PET-MAD-S 1.6 (machine-learned potential) run on La₃PbN in Pm3̄m, #221, at 1 GPa finished: V/N = 26.2 Å³/atom
GGA-PBE run on ordered CuS₀.₅Se₀.₅ in P3m1, #156, +1.5% uniaxial strain along [0001] finished: V/N = 18.9 Å³/atom
GGA-PBE run on YNi2Ge2 in I4/mmm finished: V/N = 16.3 Å³/atom
GGA-PBEsol run on rutile HfO₂ finished: V/N = 12.4 Å³/atom; vs expt.: HfO2 (P21/c): volume 11.53 Å³/atom (diffraction)
SevenNet-l3i5 (machine-learned potential) run on ordered CdSe₀.₂₅Te₀.₇₅ in Cm, #8 finished: V/N = 34.9 Å³/atom
r²SCAN run on half-Heusler TiPtGe in F-43m, -1% biaxial strain in the (111) plane finished: V/N = 17.3 Å³/atom
GGA-PBE run on LaYGa₂Se₆ in R32, #155, at 15 GPa finished: V/N = 20.4 Å³/atom
PBE+D3(BJ) run on W4S7Te in P3m1 finished: V/N = 18.2 Å³/atom
GGA-PBEsol run on Cd₇Pb in P4/mmm, #123 finished: V/N = 22.4 Å³/atom
GGA-PBE run on zinc-blende InSb in F-43m, +3% biaxial strain in the (001) plane finished: V/N = 37.2 Å³/atom; vs expt.: unstrained InSb (F-43m): volume 34.12 Å³/atom (diffraction)
SCAN run on ordered In₀.₅Ga₀.₁₂₅Al₀.₃₇₅N in Cm, #8 finished: V/N = 13.0 Å³/atom
r²SCAN run on Co₂NiSi₆ in I4/mmm, #139, +2.4% biaxial strain in the (001) plane finished: V/N = 12.9 Å³/atom
MACE-MPA-0 (machine-learned potential) run on Ru₃PtIrSi₅ in P4mm, #99 finished: V/N = 13.1 Å³/atom
GGA-PBE run on PtIrGeSi in Pmn2₁, #31 finished: V/N = 15.6 Å³/atom
GGA-PBEsol run on ordered Zn₀.₅Hg₀.₅S₀.₅Se₀.₅ in Pmm2, #25, -1.5% biaxial strain in the (001) plane finished: V/N = 23.5 Å³/atom
GGA-PBE run on emplectite CuBiS₂, -3% uniaxial strain along [100] finished: V/N = 22.2 Å³/atom; vs expt.: unstrained CuBiS2 (Pnma): volume 21.81 Å³/atom (diffraction)
PET-OMAD-S (machine-learned potential) run on TaHfC2 in P-6m2 finished: V/N = 11.5 Å³/atom
GFN1-xTB (tight binding) run on 10H-SiC in P3m1, #156, +2.4% biaxial strain in the (0001) plane finished: V/N = 11.7 Å³/atom; vs expt.: unstrained SiC (P3m1): volume 10.34 Å³/atom (diffraction)
GGA-PBEsol run on CoNi₂Cu in P2/m, #10 finished: V/N = 10.6 Å³/atom
GGA-PBEsol run on RuCu4Al10 in R-3m, +0.8% biaxial strain in the (0001) plane finished: V/N = 16.1 Å³/atom
PBE+D3(BJ) run on Li₂TeO₃ in C2/c, #15, -3.6% biaxial strain in the (001) plane finished: V/N = 12.4 Å³/atom; vs expt.: unstrained Li2TeO3 (C2/m): volume 27.53 Å³/atom (diffraction)
GGA-PBEsol run on In₂GaP₃ in P3m1, #156 finished: V/N = 23.6 Å³/atom
GGA-PBE run on WZ AlAs finished: V/N = 23.7 Å³/atom; vs expt.: AlAs (F-43m): volume 22.67 Å³/atom (diffraction)
LDA run on MoC₂ in P6₂22, #180 finished: V/N = 8.4 Å³/atom